| compound | space group | method | remark | result | expt. |
|---|---|---|---|---|---|
| NiNb3S6 | No. 182 | DFT-r2SCAN | - | largest atomic moment 1.22 μB; magnetisation 0.00 T; size of the spin polarisation at Fermi level 0.00 %; lead of parallel spins over the best other order -10 meV per magnetic atom | - |
| MnFeGa | No. 194 | DFT-r2SCAN | - | largest atomic moment 3.50 μB; magnetisation 1.74 T; size of the spin polarisation at Fermi level 70 %; lead of parallel spins over the best other order 29 meV per magnetic atom | - |
| Nb3VO8 | No. 8 | DFT-HSE06 | - | largest atomic moment 2.03 μB; magnetisation 0.00 T | - |
| ThCo2H6 | No. 191 | DFT-r2SCAN | - | largest atomic moment 0.87 μB; magnetisation 0.00 T; size of the spin polarisation at Fermi level 0.00 %; lead of parallel spins over the best other order -19 meV per magnetic atom | - |
| MnCoGe | No. 186 | DFT-r2SCAN | the magnetic order is undecided | largest atomic moment 3.55 μB; magnetisation 0.00 T; size of the spin polarisation at Fermi level 0.00 %; lead of parallel spins over the best other order -2 meV per magnetic atom | MnCoGe (Pnma): saturation moment per atom = 1.387 μB (polycrystal, 5 K, SQUID magnetometry); MnCoGe (hexagonal Ni2In-type, P63/mmc): ordered moment = 2.4 μB (for Mn, NMR) |
| MnSn | No. 129 | DFT-r2SCAN | - | largest atomic moment 3.75 μB; magnetisation 1.05 T; size of the spin polarisation at Fermi level 23 %; lead of parallel spins over the best other order 61 meV per magnetic atom | - |
| SnVO4 | No. 65 | DFT-r2SCAN | the magnetic order is undecided | largest atomic moment 0.82 μB; magnetisation 0.18 T; lead of parallel spins over the best other order 1 meV per magnetic atom | - |
| 5H-BaVO3 | - | DFT-r2SCAN | - | largest atomic moment 1.12 μB; magnetisation 0.00 T; lead of parallel spins over the best other order -5 meV per magnetic atom | - |
| Mo2Fe21C6 | No. 225 | DFT-r2SCAN | - | largest atomic moment 2.91 μB; magnetisation 1.74 T; size of the spin polarisation at Fermi level 75 %; lead of parallel spins over the best other order 38 meV per magnetic atom | - |
| CoBe3 | No. 139 | DFT-r2SCAN | - | largest atomic moment 1.07 μB; magnetisation 0.35 T; size of the spin polarisation at Fermi level 99 %; lead of parallel spins over the best other order 13 meV per magnetic atom | - |
| KGdCuO3 | C2/m | r2SCAN+U+rVV10 | - | largest atomic moment 6.86 μB; magnetisation 0.00 T; lead of parallel spins over the best other order -81 meV per magnetic atom | - |
| ThCo2Sn2 | No. 129 | DFT-r2SCAN | - | largest atomic moment 1.35 μB; magnetisation 0.00 T; size of the spin polarisation at Fermi level 0.00 % | - |
| HfFe | No. 221 | DFT-r2SCAN | - | largest atomic moment 0.92 μB; magnetisation 0.00 T; size of the spin polarisation at Fermi level 0.00 %; lead of parallel spins over the best other order -14 meV per magnetic atom | - |
| Pb3CrS5 | P63/mcm | DFT-r2SCAN | - | largest atomic moment 2.66 μB; magnetisation 0.00 T; size of the spin polarisation at Fermi level 0.00 %; lead of parallel spins over the best other order -66 meV per magnetic atom | - |
| Mn5Co | No. 65 | DFT-r2SCAN | - | largest atomic moment 3.62 μB; magnetisation 0.00 T; size of the spin polarisation at Fermi level 0.00 % | - |
| La5Ge6 | No. 65 | DFT-r2SCAN | the magnetic order is undecided | largest atomic moment 0.06 μB; magnetisation 0.03 T; size of the spin polarisation at Fermi level 12 %; lead of parallel spins over the best other order 1 meV per magnetic atom | - |